Computed values

| crystal | symmetry | case | method | remark | result | observed |
|---|---|---|---|---|---|---|
| LaNdH6 | No. 166 | Lu substitutional on Nd (Lu_{Nd}), 1/4 substitution | LDA | - | substitutional energy -0.2 eV | - |
| (1 0 0)-oriented CaPd2As2 surface | No. 139 | 4.3 Å thin film | vdW-DF | - | E_vac − E_F 4.0 eV | - |
| (0 1 0)-oriented ordered GeS0.5Te0.5 surface | No. 8 | 8.0 Å thin film | PBEsol | - | mean NN distance 2.533 Å; separation of the film's two opposite outermost atomic planes 6.308 Å; minimum distance between any two atoms 2.435 Å | - |
| KCl | - | (110) film, about 11 Å thick, with Na for the outermost K | PBE0@PBE | - | computed minimum vertical band gap 5.977 eV | - |
| Sb2OTe2 | C2/m | sheet, 2 layers | HSEsol | - | VBM depth below vacuum 4.9 eV | - |
| (1 0 0)-oriented orthorhombic zinc germanium nitride surface | No. 33 | 13.8 Å thin film | HSE06@PBE | - | computed bandgap 2.2 eV | bulk ZnGeN2 (Pna21): band gap 3.2 eV |
| La2PtAu | No. 38 | Sr substitutional on La (Sr_{La}) (next to 3 Au and 4 Pt), with 8.33% strontium | PBE | - | density of electronic states g(E) within roughly 0.4 eV on either side of the Fermi level 0.783 states/eV per atom | - |
| (11-20)-oriented AlHfN2F surface | No. 187 | 6.6 Å thin film | PBE | - | mean NN distance 1.839 Å; separation of the film's two opposite outermost atomic planes 8.444 Å; minimum distance between any two atoms 1.715 Å | - |
| Ru2GeSi | P21 | - | PET-OMAD-S (machine-learned potential) | - | bulk modulus B 185 GPa | - |
| calcium orthostannate (Ca2SnO4) | No. 55 | (1 0 0)-oriented surface, 8.6 Å thin film | r2SCAN | doubtful: it includes the strain energy of another functional's geometry | surface energy σ 1.8 J m-2 | - |
| RbSn2AsBr2 | No. 187 | - | r2SCAN | - | lattice parameter along the a axis 4.257 Å; cell length c 12.38 Å | - |
| (0 1 0)-oriented Rh2O3(II)-type indium(III) oxide surface | - | 11.2 Å thin film | vdW-DF-cx | - | computed bandgap 0.2 eV | bulk In2O3 (cubic bixbyite, Ia-3): band gap 2.9 eV |
| TiCo2Hg | Fm-3m | (110) surface, 8.6 Å film | PBE | - | density of electronic states g(E) within roughly 0.2 eV on either side of the Fermi level 0.983 states/eV per atom | - |
| In2CO | P3m1 | - | r2SCAN | doubtful | density of electronic states g(E) within roughly 0.4 eV on either side of the Fermi level 0.153 states/eV per atom | - |
| (0 0 1)-oriented Sc2TaNbO8 surface | No. 71 | 3.4 Å thin film | PBEsol | - | VBM depth below vacuum 6.4 eV | - |
| MoSTe | - | 2D form | HSE06@PBE | doubtful | VBM depth below vacuum 6.0 eV | - |